{"formula": "MgZn4S5", "sg": "R3m", "case": "+3% biaxial strain in the (0001) plane", "xc": "GGA-PBE", "mean electron mass [electron masses]": 0.18}
{"formula": "Mg₂TlGaI₈", "sg": "Cmmm", "xc": "GGA-PBE", "remark": "doubtful: it includes the strain energy of another functional's geometry", "energy of formation [eV per atom]": -0.76}
{"formula": "Ge₂ZrTiO₆", "sg": "P4/mmm", "case": "P = 6 GPa", "xc": "GGA-PBEsol", "volume [Å³ per atom]": 12.2}
{"formula": "Ge₂TiSbTe₅", "sg": "P3m1", "case": "-2% [11-20] uniaxial strain", "xc": "rev-vdW-DF2", "lattice constant a [Å]": 4.143, "lattice constant c [Å]": 17.13, "density [g/cm³]": 6.295, "mean distance to the nearest neighbour [Å]": 2.871, "shortest distance from Te to its first shell of neighbours [Å]": 2.821, "longest distance from Te to its first shell of neighbours [Å]": 3.122}
{"formula": "GeZr₂O₆", "sg": "P-3m1", "xc": "GGA-PBE", "volume [Å³ per atom]": 10.6}
{"formula": "GST225", "sg": "Cm", "xc": "GGA-PBEsol", "shortest distance from Ge to its first shell of neighbours [Å]": 2.741, "longest distance from Ge to its first shell of neighbours [Å]": 3.213}
{"formula": "α-lithium ferrophosphate", "xc": "GGA-PBE", "remark": "not the ground state", "lattice constant a [Å]": 10.41, "lattice constant b [Å]": 6.035, "lattice constant c [Å]": 4.733, "density [g/cm³]": 3.522, "mean distance to the nearest neighbour [Å]": 1.705, "shortest distance from Fe to another atom [Å]": 2.058, "experiment": "a = 10.343, b = 6.018, c = 4.701 Å (olivine (triphylite), 300 K, Pnma setting, powder XRD, on the paper's own axes), density = 3.6 g/cm³ (olivine, theoretical (X-ray) density)"}
{"formula": "ScGaO₃", "sg": "Pnma", "case": "+0.75% [001] uniaxial strain", "xc": "r²SCANh", "calculated band gap [eV]": 5.62}